DFT results

When monoclinic barium yttrium lutetium oxide (Ba4Y3LuO10) (Cm) (biaxial ε_∥ = -3%, (010) plane) is calculated with PBEsol, the static permittivity is 17.5.
We ran PBEsol on LiH (R3m) and found that its static permittivity is 12.9. Experimentally, LiH (Fm-3m) has a static permittivity of 12.9 (table mostly at 300 K).
We ran r2SCAN on 15R-ZnS (R3m) (+1.6% biaxial strain in the (0001) plane) and found that its static permittivity is 8.7. When unstrained ZnS (F-43m) is measured, the static permittivity is 8.9 (300 K, oscillator fit to infrared reflectivity).
We ran r2SCAN on Mg4STe3 (Cm) (+2% biaxial strain in the (001) plane, other dimensions held) and found that its static permittivity is 7.6.